Simulation summary

Sb$_2$S$_2$Te [#109]; vdW-DF2; conduction-band effective mass 0.55 m_e
FePtPdNi [#47], +1.2% (010) biaxial strain; DFT-PBE; lattice constant a 3.711 Å; b-axis lattice constant 3.793 Å; c-axis length 3.917 Å; crystal density 12.53 g/cc; average nearest-neighbor distance ⟨d$_{NN}$⟩ 2.653 Å; shortest Pt–X distance (X in the first shell) 2.653 Å
TaNbRu5Rh [Pmm2]; PET-OMat-S (machine-learned potential); formation energy -0.21 eV per atom
Ti$_2$Rh$_3$Co$_3$ [#115], +0.5% (001) biaxial strain; DFT-PBE; calculated E$_{gap}$ 0.00 eV
LaYGa$_2$O$_6$ [#155]; DFT (LDA) (remark: doubtful); reciprocal of the direction-averaged inverse hole effective mass 1.637 m_e
Cu2TaNbO6 [R3]; GW (G0W0 from PBE); calculated minimum direct band gap 1.036 eV
CuO2 [Fd-3m], at 8 GPa; SevenNet-0 (machine-learned potential); volume 10.8 Å3/atom; vs observed: CuO2 (Fmmm) at ambient pressure: volume = 18.93 Å³/atom (diffraction)
Ni$_6$Al$_2$BiSb [#25]; MACE-MPA-0 (machine-learned potential); shear modulus (VRH average) 43.97 GPa; Young's modulus (Voigt–Reuss–Hill average) 118.0 GPa; ν$_H$ 0.342; isotropic aggregate V$_P$ 4.771 km/s; speed of sound (shear waves, polycrystal) 2.336 km/s; Θ$_D$ (elastic) 315.4 K
Pb2TiSnO6 [P4/mmm], at 5 GPa; DFT-PBE; calculated minimum direct band gap 1.821 eV
hexagonal Ta$_5$Si$_3$ [#193]; DFT-PBEsol; volume 15.7 Å3/atom; vs observed: Ta5Si3 (I4/mcm): volume = 15.76 Å³/atom (diffraction)
HfSSe [#11]; SevenNet-l3i5+D3(BJ) (machine-learned potential); volume 23.1 Å3/atom
MgO, 2D slab; DFT-PBEsol; mean in-plane stiffness (2D Young's modulus) 120.5 N/m
Ba$_3$Cu$_2$As$_4$ [#12]; PBE+SOC; calculated E$_{gap}$ 0.00 eV
ordered Ba$_{0.5}$Sr$_{0.5}$TiO$_3$ [#8], +1.5% (001) biaxial strain; MACE-MPA-0 (machine-learned potential); strain energy E$_s$ 1.890 meV per atom; average of the two in-plane principal stresses (tension taken as positive) 1.651 GPa
HfN [Fm-3m], on the lattice of NbN; AM05; density of states within about 0.2 eV of the Fermi energy 0.271 states/eV per atom
HfSe2, sheet; DFT-PBE; calculated E$_{gap}$ 0.63 eV